Computed values

Within r2SCAN+rVV10, Ge2BiGaTe5 [P3m1] (+2% uniaxial strain along [1-100]) is found to have a unit-cell edge length a of 4.211 Å, a cell length c of 17.51 Å and a ρ of 6.668 g/cc. Within DFT (PBE), A15 Cr3Ge is found to have a unit-cell edge length a of 4.585 Å, a ρ of 7.877 g/cc, an avg. NN distance rNN of 2.360 Å, a shortest Cr nearest-neighbour distance of 2.292 Å and a longest Cr bond length in the first coordination shell of 2.808 Å. In experiments on it, a = 4.61 Å (cubic) and the density is 7.28 g/cm³ (cubic). Within DFT (r2SCAN), Ti2CuAl [P4/mmm, No. 123] is found to have a unit-cell edge length a of 2.817 Å, a cell length c of 15.19 Å, a ρ of 5.130 g/cc, an avg. NN distance rNN of 2.731 Å, a shortest Cu nearest-neighbour distance of 2.679 Å and a longest Cu bond length in the first coordination shell of 2.817 Å. PtAgCu2 [R-3m] (-0.8% uniaxial strain along [0001]) was studied in DFT (PBE), where its unit-cell edge length a equals 2.774 Å, its cell length c equals 51.97 Å, its ρ equals 12.37 g/cc, its avg. NN distance rNN equals 2.684 Å, its shortest Pt nearest-neighbour distance equals 2.657 Å and its longest Pt bond length in the first coordination shell equals 2.774 Å. Within DFT (PBE), ScNi5 [P6/mmm] (-2.4% uniaxial strain along [0001]) is found to have a unit-cell edge length a of 4.776 Å, a cell length c of 3.869 Å, a ρ of 7.351 g/cc, an avg. NN distance rNN of 2.439 Å, a shortest Sc nearest-neighbour distance of 2.758 Å and a longest Sc bond length in the first coordination shell of 3.073 Å. Experiment gives unstrained ScNi5 (P6/mmm) a = 4.69, c = 3.887 Å (diffraction). Within DFT (PBE), ordered Ta0.5Nb0.5P [Imm2, No. 44] (biaxial ε∥ = -2.4%, (010) plane) is found to have a unit-cell edge length a of 3.253 Å, a lattice constant b of 3.419 Å, a cell length c of 11.15 Å, a ρ of 8.993 g/cc, an avg. NN distance rNN of 2.512 Å and a shortest Ta nearest-neighbour distance of 2.527 Å. Within DFT (PBEsol), As3Sb [Pm] (-0.8% uniaxial strain along [001]) is found to have a unit-cell edge length a of 4.153 Å, a lattice constant b of 3.929 Å, a cell length c of 5.692 Å, a ρ of 6.214 g/cc, an avg. NN distance rNN of 2.583 Å and a shortest Sb nearest-neighbour distance of 2.711 Å. Within DFT (PBEsol), Bi2Sb2Se3Te3 [C2/m, No. 12] is found to have a unit-cell edge length a of 19.97 Å, a lattice constant b of 4.199 Å, a cell length c of 7.241 Å, a ρ of 7.055 g/cc, an avg. NN distance rNN of 2.890 Å and a ∠(a, c) of the conventional cell of 96.59 degrees. Within rev-vdW-DF2, CdP2SnS6 [R3] is found to have a unit-cell edge length a of 6.430 Å, a cell length c of 19.32 Å, a ρ of 3.495 g/cc and an avg. NN distance rNN of 2.205 Å. Within DFT (PBEsol), alpha-quartz silica [P3121, No. 152] (+1% strain applied along the [0001] axis) is found to have a unit-cell edge length a of 4.953 Å, a cell length c of 5.507 Å, a ρ of 2.558 g/cc, an avg. NN distance rNN of 1.621 Å, a shortest Si nearest-neighbour distance of 1.621 Å and a longest Si bond length in the first coordination shell of 1.625 Å. In experiments on unstrained SiO2 (α-quartz (low quartz), P3121), the density is 2.65 g/cm³. In experiments on unstrained SiO2 (α-quartz, P3121), a = 4.913, c = 5.405 Å. Ti3Ta2Nb3C4 [P3m1] (+2.4% biaxial strain in the (0001) plane) was studied in DFT (r2SCAN), where its unit-cell edge length a equals 3.168 Å, its cell length c equals 19.54 Å, its ρ equals 8.138 g/cc, its avg. NN distance rNN equals 2.189 Å, its shortest Ta nearest-neighbour distance equals 2.194 Å and its longest Ta bond length in the first coordination shell equals 2.200 Å. Within DFT (PBE), ordered MgS0.875Se0.125 [P3m1, No. 156] is found to have a unit-cell edge length a of 4.056 Å, a cell length c of 26.40 Å, a ρ of 2.197 g/cc, an avg. NN distance rNN of 2.471 Å, a shortest Mg nearest-neighbour distance of 2.460 Å and a longest Mg bond length in the first coordination shell of 2.595 Å. Within DFT (PBE), M'-yttrium tantalate [P2/c, No. 13] (-0.5% strain applied along the [010] axis) is found to have a unit-cell edge length a of 5.153 Å, a lattice constant b of 5.511 Å, a cell length c of 5.342 Å, a ρ of 7.356 g/cc, an avg. NN distance rNN of 1.991 Å and a shortest O nearest-neighbour distance of 1.885 Å. When YTaO4 (M' monoclinic, P2/c) is measured, the density is 7.55 g/cm³ (lightly doped phosphor). When YTaO4 (P2/c) is measured, a = 5.109, c = 5.296 Å (powder, synchrotron X-ray diffraction, on the paper's own axes). Within DFT (PBE), Zr4CN3 [Cmmm, No. 65] (biaxial ε∥ = +1.5%, (001) plane) is found to have a unit-cell edge length a of 6.643 Å, a lattice constant b of 9.387 Å, a cell length c of 3.242 Å, a ρ of 6.882 g/cc, an avg. NN distance rNN of 2.317 Å and a shortest N nearest-neighbour distance of 2.321 Å. Within DFT (PBEsol), Sr2HfTiO6 [P4/mmm, No. 123] (biaxial ε∥ = -1.6%, (001) plane) is found to have a unit-cell edge length a of 5.550 Å, a cell length c of 4.052 Å, a ρ of 6.620 g/cc, an avg. NN distance rNN of 2.116 Å, a shortest Ti nearest-neighbour distance of 1.908 Å and a longest Ti bond length in the first coordination shell of 2.026 Å. La2Si2O7 (lanthanum disilicate) [Fd-3m, No. 227] was studied in DFT (PBE), where its unit-cell edge length a equals 10.07 Å, its ρ equals 5.803 g/cc, its avg. NN distance rNN equals 1.975 Å, its shortest La nearest-neighbour distance equals 2.180 Å and its longest La bond length in the first coordination shell equals 2.180 Å. As measured, La2Si2O7 (monoclinic, P21/c) has a density of 4.85 g/cm³. Ti2S3O [Amm2, No. 38] was studied in DFT (PBEsol), where its unit-cell edge length a equals 3.254 Å, its lattice constant b equals 8.245 Å, its cell length c equals 7.237 Å, its ρ equals 3.557 g/cc, its avg. NN distance rNN equals 2.166 Å and its shortest O nearest-neighbour distance equals 1.926 Å. Within DFT (PBE), cubic perovskite yttrium orthoaluminate is found to have a unit-cell edge length a of 3.713 Å, a ρ of 5.317 g/cc, an avg. NN distance rNN of 2.010 Å and a shortest Al–X distance (X any atom) of 1.856 Å. In the lab, YAlO3 (orthorhombic, Pnma) shows a density of 5.35 g/cm³ (single crystal, undoped). TaWS2Se2 [P3m1, No. 156] (biaxial ε∥ = +3%, (0001) plane) was studied in PBE+D3(BJ), where its unit-cell edge length a equals 3.387 Å, its cell length c equals 12.24 Å, its ρ equals 8.012 g/cc, its avg. NN distance rNN equals 2.502 Å, its shortest S nearest-neighbour distance equals 2.449 Å and its longest S bond length in the first coordination shell equals 2.473 Å. Sn3As2 [Pn-3m] (at 0.5 GPa) was studied in DFT (PBEsol), where its unit-cell edge length a equals 6.664 Å, its ρ equals 5.677 g/cc, its avg. NN distance rNN equals 2.886 Å, its shortest Sn nearest-neighbour distance equals 2.886 Å, its longest Sn bond length in the first coordination shell equals 2.886 Å and its ΔV/V0 equals -1.019 %. Ru11Pt [Pmm2, No. 25] was studied in DFT (r2SCAN), where its unit-cell edge length a equals 2.709 Å, its lattice constant b equals 12.86 Å, its cell length c equals 4.696 Å, its ρ equals 13.27 g/cc, its avg. NN distance rNN equals 2.625 Å and its shortest Pt nearest-neighbour distance equals 2.689 Å. Within DFT (PBE), orthorhombic dimolybdenum carbide is found to have a unit-cell edge length a of 4.747 Å, a lattice constant b of 6.051 Å, a cell length c of 5.215 Å, a ρ of 9.041 g/cc, an avg. NN distance rNN of 2.100 Å and a shortest Mo nearest-neighbour distance of 2.100 Å. Experiment gives it a = 4.733, b = 6.029, c = 5.205 Å (orthorhombic beta phase, 300 K, Pbcn setting, powder XRD, on the paper's own axes) and a density of 9.18 g/cm³ (β, orthorhombic). Within DFT (PBEsol), ordered Hf0.5Ti0.5O2 [Pmn21, No. 31] is found to have a unit-cell edge length a of 3.882 Å, a lattice constant b of 6.208 Å, a cell length c of 9.223 Å, a ρ of 4.338 g/cc, an avg. NN distance rNN of 1.883 Å and a shortest Hf nearest-neighbour distance of 1.946 Å. In the lab, Hf0.5Ti0.5O2 (Pbcn) shows a density of 7.21 g/cm³. Within DFT (PBE), CoNi2Si6 [Immm, No. 71] is found to have a unit-cell edge length a of 3.824 Å, a lattice constant b of 5.409 Å, a cell length c of 11.45 Å, a ρ of 4.835 g/cc and an avg. NN distance rNN of 2.329 Å.